| crystal | space group | case | functional | remark | result | measured |
|---|---|---|---|---|---|---|
| dhcp aluminum | - | - | DFT (PBE) | - | a 2.852 angstrom; c lattice constant 9.412 angstrom | - |
| monoclinic Sn2Cd2SSe3 | Pm | - | rev-vdW-DF2 | - | near-Fermi-level density of states (DOS, window half-width ≈ 0.4 eV) 0.137 states/eV per atom | - |
| brucite-type CdH2O2 | - | neutral O vacancy (V_O), 30-atom cell | HSE06@PBE | - | theoretical widest band gap in the vicinity of the Fermi level 3.896 eV; theoretical E_gap (HOMO-LUMO) 3.896 eV | CdH2O2 (P-3m1): band gap 4.45 eV (nanostructure, 40 nm, optical absorption) |
| cubic ordered Si0.125Ge0.875 | P-43m | P-for-Ge substitution (P_Ge) (next to 4 Ge), 1 in 56 | DFT (PBE) | doubtful | substitutional energy 0.12 eV | - |
| monoclinic Ti2CN | C2/m | (010) slab, 4.5 Å film | DFT (PBEsol) | - | near-Fermi-level density of states (DOS, window half-width ≈ 0.2 eV) 0.400 states/eV per atom | - |
| rhombohedral BiSbSeTe2 | R3m | - | PET-OMat-S+D3(BJ) (machine-learned potential) | - | C44 24.65 GPa | - |
| orthorhombic ordered Sn0.5Ge0.5O2 | Cmmm | (010) slab, 9.8 Å film | DFT (PBEsol) | - | specific surface energy 1.20 J m-2 | - |
| antimony(III) selenide (Sb2Se3) | - | Sn-for-Sb substitution (Sn_Sb) in a sheet, 1 in 14 | DFT (PBE) | - | conduction band minimum below the vacuum level 5.19 eV | - |
| trigonal H2FeO2 | P-3m1 | - | vdW-DF | - | total magnetic moment per atom 0.80 μB per atom | - |
| cubic Cd4H5F3 | P-43m | - | rSCAN | - | formation energy -0.63 eV per atom | - |
| orthorhombic WTiSiGe | Pmm2 | - | DFT (r2SCAN) | - | near-Fermi-level density of states (DOS, window half-width ≈ 0.4 eV) 0.414 states/eV per atom | - |
| tetragonal In2Ga | I4/mmm | (001) slab, 18.9 Å film | DFT (PBE) | - | work function 3.95 eV | - |
| monoclinic ZrO2 | P21/c | - | rigid-ion Morse (force field) | - | V/N 11.8 A^3/atom | volume 11.74 Å³/atom (diffraction) |
| vanadium tetrafluoride (VF4) | - | two-dimensional (2D) nanosheet | DFT (r2SCAN) | - | conduction band minimum below the vacuum level 6.93 eV | - |
| fcc ruthenium metal | - | (111) slab, 19.8 Å film | DFT (PBE) | - | mean nearest-neighbour (NN) spacing 2.656 angstrom; slab thickness between the outermost nuclei 17.44 angstrom; shortest interatomic contact 2.610 angstrom | - |
| tetragonal LiAgF2 | I-42d | (110) slab, 3.7 Å film | DFT (PBE) | - | specific surface energy 0.18 J m-2 | - |